Calculated properties

* In3BP4 (P-43m), at 2 GPa: DFT (PBE) calculated smallest direct gap 0.993 eV
* tetragonal Li6O2ClBr (P4/mmm), +3.6% uniaxial strain along [001]: GW (G0W0 from PBE) calculated smallest direct gap 6.522 eV
* cubic LaAlO3 (Pm-3m), +0.5% biaxial strain in the (001) plane: LAK calculated smallest direct gap 4.202 eV; vs experimental value: unstrained LaAlO3 (perovskite, R-3c): band gap 5.6 eV
* HfZrO4 (Pc), +1.6% biaxial strain in the (001) plane, other dimensions held: HSE06@PBE calculated smallest direct gap 6.119 eV
* sphalerite-type cadmium telluride: DFT (PBEsol) calculated smallest direct gap 0.674 eV; vs experimental value: band gap 1.45 eV (cubic)
* trigonal HfSiC2 (P3m1), on the lattice of TiSiC2: revPBE calculated smallest direct gap 0.859 eV
* wurtzite AlSb (P63mc): r2SCAN+D4 calculated smallest direct gap 1.410 eV; vs experimental value: AlSb (zincblende, F-43m): smallest direct gap 2.3 eV (0 K, at zone centre)
* α-Si3N4 (P31c), +1% biaxial strain in the (0001) plane: HSE06@PBE calculated smallest direct gap 5.956 eV; vs experimental value: unstrained Si3N4 (P31c): optical gap 5.6 eV (powder, diffuse reflectance edge)
* tetragonal HgZnSnS4 (I-4), -3% uniaxial strain along [110]: HSE06@PBE calculated smallest direct gap 2.109 eV
* cubic Cu2O (copper(I) oxide) (Pn-3m), +2% biaxial strain in the (111) plane: PBE0 calculated smallest direct gap 2.679 eV; vs experimental value: unstrained Cu2O (cuprite, Pn-3m): band gap 2.06 eV
* trigonal ordered Mg0.5Zn0.5Se (P3m1), +1.5% uniaxial strain along [0001]: GLLB-SC calculated smallest direct gap 2.917 eV
* monoclinic GeCO4 (Cc): HSE06@PBE calculated smallest direct gap 5.779 eV
* orthorhombic B2NP (Pmm2), at 0.5 GPa: DFT (LDA) calculated smallest direct gap 0.958 eV
* ScAlO3 (Cm), -3.6% uniaxial strain along [001]: DFT (r2SCAN) calculated smallest direct gap 4.901 eV
* cubic strontium fluoride: DFT (LDA) calculated smallest direct gap 6.992 eV
* TlPbI3 (Pm-3m), at 2 GPa: DFT (PBE) calculated smallest direct gap 1.060 eV; vs experimental value: TlPbI3 (Cmcm) at ambient pressure: band gap 2.25 eV (single crystal)
* tetragonal YScN2 (P4/mmm): DFT (PBE) (remark: doubtful: the gap is so narrow that the bands may be crossed or inverted) calculated smallest direct gap 0.083 eV
* hexagonal KSr2AsCl2 (P-6m2): PBE+D2 calculated smallest direct gap 0.597 eV
* Na2GeO2 (P212121): PBE+D3(BJ) calculated smallest direct gap 2.768 eV
* cubic BaZrO3 (Pm-3m), at 5 GPa: GW (G0W0 from PBE) calculated smallest direct gap 4.920 eV; vs experimental value: BaZrO3 (cubic perovskite, Pm-3m) at ambient pressure: smallest direct gap 5.3 eV (Gamma-Gamma)
* monoclinic ordered Ge0.25Si0.75 (P2/m), +0.8% biaxial strain in the (001) plane: HSE06@PBE (remark: doubtful: a single step from semilocal orbitals may not be sound here) calculated smallest direct gap 0.786 eV
* trigonal ordered Ga0.75Al0.25P (P3m1), on the lattice of Ga3AlAs4: DFT (r2SCAN) calculated smallest direct gap 1.225 eV
* tetragonal BaO2 (I4/mmm): PBE0 calculated smallest direct gap 4.530 eV
* monoclinic MgCdZnO3 (Cm), +1% biaxial strain in the (001) plane: DFT (PBEsol) calculated smallest direct gap 0.741 eV
* monoclinic WGePbO6 (P2), at 2 GPa: DFT (PBE) calculated smallest direct gap 3.173 eV
* monoclinic Cd3ZnTe2Se2 (Pm), -2.25% biaxial strain in the (001) plane: DFT (PBE) calculated smallest direct gap 0.430 eV
* Li2MgZrO4 (I-4m2), -0.8% uniaxial strain along [001]: DFT (r2SCAN) calculated smallest direct gap 3.855 eV
* 1T-hafnium diselenide (P-3m1): GW (G0W0 from PBE) calculated smallest direct gap 2.129 eV; vs experimental value: smallest direct gap 2.02 eV (1T, reflectivity)
* cubic Rb2PtCl6 (rubidium hexachloroplatinate) (Fm-3m), on the lattice of K2PtCl6: HSE06@PBE calculated smallest direct gap 3.134 eV
* hexagonal Ba3BPO7 (P63mc): HSE06@PBE calculated smallest direct gap 5.112 eV
* orthorhombic CaF2 (calcium fluoride) (Pmc21): GW (G0W0 from PBE) calculated smallest direct gap 10.42 eV; vs experimental value: CaF2 (Fm-3m): smallest direct gap 12.1 eV (far-UV reflectance)
* cubic Sc2Ti2O7 (Fd-3m), on the lattice of Yb2Ti2O7: DFT (PBEsol) calculated smallest direct gap 2.352 eV